Crystal & Space group & Functional & Result & experimental value \\
\hline
ordered Ga₀.₄Al₀.₆P₀.₂As₀.₈ & #119 & GGA-PBEsol & elastic stiffness c13 54.89 GPa; elastic stiffness c33 111.2 GPa; elastic stiffness c44 53.97 GPa & - \\
ScInN2 & P3m1 & GGA-PBEsol & elastic stiffness c13 106.9 GPa; elastic stiffness c33 158.3 GPa; elastic stiffness c44 48.81 GPa & - \\
Al5GaN6 & P31m & GGA-PBEsol & elastic stiffness c13 104.0 GPa; elastic stiffness c33 369.1 GPa; elastic stiffness c44 105.7 GPa; VRH Poisson's ratio 0.256; hardness (Vickers, empirical estimate) 17.64 GPa; polycrystalline longitudinal sound velocity 9.729 km/s & - \\
ordered In₀.₅Al₁.₅O₃ & #146 & GGA-PBEsol & elastic stiffness c13 112.3 GPa; elastic stiffness c33 356.3 GPa; elastic stiffness c44 104.3 GPa & - \\
ordered AlP₀.₅As₀.₅ & #160 & GGA-PBEsol & elastic stiffness c13 42.47 GPa; elastic stiffness c33 152.8 GPa; elastic stiffness c44 37.23 GPa & - \\
Cs2Na2PBr & P4mm & GGA-PBE & elastic stiffness c13 8.17 GPa; elastic stiffness c33 16.20 GPa; elastic stiffness c44 4.30 GPa; VRH Poisson's ratio 0.276 & - \\
TiHfCN & #123 & GGA-PBE & elastic stiffness c13 115.5 GPa; elastic stiffness c33 605.0 GPa; elastic stiffness c44 191.9 GPa; VRH Poisson's ratio 0.195; polycrystalline longitudinal sound velocity 7.408 km/s; S-wave velocity of the polycrystalline material 4.560 km/s & TiHfCN (alloy, Fm-3m): Poisson's ratio 0.21 (sound velocity) \\
ordered Mg₀.₅Zn₀.₅Se & #186 & GGA-PBE & elastic stiffness c13 30.86 GPa; elastic stiffness c33 91.53 GPa; elastic stiffness c44 16.52 GPa & - \\
WTiSi₂ & #187 & GGA-PBE & elastic stiffness c13 147.5 GPa; elastic stiffness c33 325.2 GPa; elastic stiffness c44 135.3 GPa; VRH Poisson's ratio 0.292; polycrystalline longitudinal sound velocity 5.929 km/s; S-wave velocity of the polycrystalline material 3.215 km/s & - \\
ordered Ta₀.₅Nb₀.₅Ru & #123 & r²SCAN & elastic stiffness c13 182.0 GPa; elastic stiffness c33 350.2 GPa; elastic stiffness c44 76.71 GPa & - \\
CuInSSe & #156 & GGA-PBEsol & elastic stiffness c13 43.16 GPa; elastic stiffness c33 109.9 GPa; elastic stiffness c44 14.89 GPa; VRH Poisson's ratio 0.373; polycrystalline longitudinal sound velocity 4.040 km/s; S-wave velocity of the polycrystalline material 1.817 km/s & - \\
ordered Ga₀.₈Al₀.₂P & #160 & DFT-LDA & elastic stiffness c13 44.09 GPa; elastic stiffness c33 182.0 GPa; elastic stiffness c44 47.66 GPa & - \\
AlVC₂ & #160 & GGA-PBEsol & elastic stiffness c13 107.4 GPa; elastic stiffness c33 279.1 GPa; elastic stiffness c44 52.61 GPa; VRH Poisson's ratio 0.337; polycrystalline longitudinal sound velocity 8.448 km/s; S-wave velocity of the polycrystalline material 4.193 km/s & - \\
ordered Ga₀.₅Al₀.₅Te & #156 & PBE+D3(BJ) & elastic stiffness c13 9.79 GPa; elastic stiffness c33 33.62 GPa; elastic stiffness c44 10.20 GPa; VRH Poisson's ratio 0.236 & - \\
GaAlAsSb & R3m & DFT-LDA & elastic stiffness c13 32.71 GPa; elastic stiffness c33 127.5 GPa; elastic stiffness c44 31.37 GPa & - \\
HfZrCN & #156 & GGA-PBE & elastic stiffness c13 94.70 GPa; elastic stiffness c33 528.0 GPa; elastic stiffness c44 111.1 GPa & - \\
ScBi2AlO6 & R3 & GGA-PBEsol & elastic stiffness c13 56.13 GPa; elastic stiffness c33 169.5 GPa; elastic stiffness c44 56.33 GPa & - \\
NiCdZnSn & P3m1 & GGA-PBEsol & elastic stiffness c13 62.06 GPa; elastic stiffness c33 148.0 GPa; elastic stiffness c44 21.15 GPa; VRH Poisson's ratio 0.374; polycrystalline longitudinal sound velocity 3.662 km/s; S-wave velocity of the polycrystalline material 1.643 km/s & - \\
InAl2PAs2 & I-4m2 & GGA-PBEsol & elastic stiffness c13 54.76 GPa; elastic stiffness c33 99.67 GPa; elastic stiffness c44 46.03 GPa; VRH Poisson's ratio 0.284; hardness (Vickers, empirical estimate) 5.404 GPa; polycrystalline longitudinal sound velocity 5.378 km/s & - \\
ordered Ga₀.₂Al₀.₈P & #119 & GGA-PBE & elastic stiffness c13 59.48 GPa; elastic stiffness c33 124.8 GPa; elastic stiffness c44 61.34 GPa; VRH Poisson's ratio 0.254; hardness (Vickers, empirical estimate) 7.234 GPa; polycrystalline longitudinal sound velocity 7.412 km/s & - \\
Cs₄TlIn₃I₈ & #164 & GGA-PBE & elastic stiffness c13 9.63 GPa; elastic stiffness c33 19.59 GPa; elastic stiffness c44 7.86 GPa; maximum phonon frequency at Γ (simulation cell) 74.54 cm-1; VRH Poisson's ratio 0.340; polycrystalline longitudinal sound velocity 2.057 km/s & - \\
GeSb2S2Te2 & R3m & optB88-vdW & elastic stiffness c13 25.68 GPa; elastic stiffness c33 51.86 GPa; elastic stiffness c44 25.57 GPa; VRH Poisson's ratio 0.292 & - \\
ordered Ta₀.₅Nb₀.₅N & #187 & GGA-PBE & elastic stiffness c13 168.4 GPa; elastic stiffness c33 626.4 GPa; elastic stiffness c44 200.2 GPa & - \\
ScAlO3 & R3c & GGA-PBEsol & elastic stiffness c13 99.47 GPa; elastic stiffness c33 250.9 GPa; elastic stiffness c44 104.1 GPa; VRH Poisson's ratio 0.269; polycrystalline longitudinal sound velocity 8.950 km/s; S-wave velocity of the polycrystalline material 5.029 km/s & ScAlO3 (perovskite, Pnma): longitudinal speed of sound 10.08 km/s (isotropic aggregate value), transverse speed of sound 5.72 km/s (isotropic aggregate value) \\
WAlN₂ & #156 & GGA-PBEsol & elastic stiffness c13 163.4 GPa; elastic stiffness c33 581.1 GPa; elastic stiffness c44 70.45 GPa; VRH Poisson's ratio 0.322; polycrystalline longitudinal sound velocity 6.608 km/s; S-wave velocity of the polycrystalline material 3.385 km/s & - \\
Al₂NP & #166 & GGA-PBEsol & elastic stiffness c13 108.4 GPa; elastic stiffness c33 303.2 GPa; elastic stiffness c44 77.64 GPa; VRH Poisson's ratio 0.352; polycrystalline longitudinal sound velocity 7.889 km/s; S-wave velocity of the polycrystalline material 3.771 km/s & - \\
WVS4 & P-6m2 & PBE+D3(BJ) & elastic stiffness c13 10.15 GPa; elastic stiffness c33 65.67 GPa; elastic stiffness c44 17.68 GPa; maximum site-projected spin moment 0.621 μB & - \\
ordered GaTe₀.₅Se₀.₅ & #156 & PBE+D3(BJ) & elastic stiffness c13 12.19 GPa; elastic stiffness c33 34.21 GPa; elastic stiffness c44 10.82 GPa; VRH Poisson's ratio 0.241 & - \\
In4AlP5 & I-4 & GGA-PBE & elastic stiffness c13 48.13 GPa; elastic stiffness c33 94.03 GPa; elastic stiffness c44 45.27 GPa & - \\
BiSbSe2Te & R3m & PBE+D3(BJ) & elastic stiffness c13 26.32 GPa; elastic stiffness c33 47.75 GPa; elastic stiffness c44 33.13 GPa; VRH Poisson's ratio 0.243 & - \\
Li₄SrN₂ & #141 & WC & elastic stiffness c13 26.14 GPa; elastic stiffness c33 119.1 GPa; elastic stiffness c44 23.89 GPa; VRH Poisson's ratio 0.267; polycrystalline longitudinal sound velocity 6.418 km/s; S-wave velocity of the polycrystalline material 3.618 km/s & - \\
ordered ZnSe₀.₂Te₀.₈ & #82 & GGA-PBEsol & elastic stiffness c13 41.59 GPa; elastic stiffness c33 74.04 GPa; elastic stiffness c44 33.42 GPa & - \\